DFT results

Calculations on CoCuAl3 (P3m1, trigonal) (wavelength: 633, thickness: 10) with r²SCAN yield a b* (yellowness/blueness) of -6, a CIELAB chroma C*_ab of 6, a solar absorptivity of a planar surface of 50 %, a visible light transmittance of a film 10 nm thick of 35 %, an energy width of the hyperbolic regime of 0.00 eV and a 633 nm reflectivity contrast between light polarizations of 5 points.
With r²SCAN, we obtain for Fe2Pd5 (C2/c) a K_0 of 174 GPa.
With r²SCAN, we obtain for ErMoO4Br (100) (P-1, triclinic) a surface energy of 0.41 J/m2.
Calculations on Fe2NiB (121) (Pnma, orthorhombic) with r²SCAN yield a workfunction of 4.55 eV.
Calculations on SrNb5Se8 (C2/m, monoclinic) with r²SCAN yield an elastic shear modulus of 46 GPa and a Young's modulus E of 116 GPa.
Calculations on Li2Ni12Si7 (P-6, hexagonal) with r²SCAN yield a mean interband contribution to Im ε between 800 and 2500 nm of 44.2, an average C_abs/V of a small sphere in water (λ = 700–1350 nm) of 4.7 μm² per μm³ and an average C_abs/V of a small sphere in water (λ = 400–700 nm) of 17.6 μm² per μm³.
Calculations on Cu2In2Se3S (C2, monoclinic) with r2SCAN+rVV10 yield a K_0 of 67 GPa.
With r²SCAN, we obtain for VMo5B4 (121) (P4/m, tetragonal) a surface energy of 3.04 J/m2.
With HSE06, we obtain for double perovskite Ca3WO6 a calculated smallest valence-to-conduction band separation at the same k-point of 4.90 eV.
With r²SCAN, we obtain for Zr2SnC MAX phase (P6_3/mmc, hexagonal) an elastic shear modulus of 86.7 GPa and a Young's modulus E of 215 GPa. Experiment gives it a Young's modulus of 178 GPa.
With r²SCAN, we obtain for Zr3Fe4Si4 (Immm, orthorhombic) a mean interband contribution to Im ε between 800 and 2500 nm of 35.5, an average C_abs/V of a small sphere in water (λ = 700–1350 nm) of 4.861 μm² per μm³ and an average C_abs/V of a small sphere in water (λ = 400–700 nm) of 13.9 μm² per μm³.
Calculations on AgZn2GaSe4 (I-42m, tetragonal) with r²SCAN yield a ΔH_f of -0.69 eV atom⁻¹.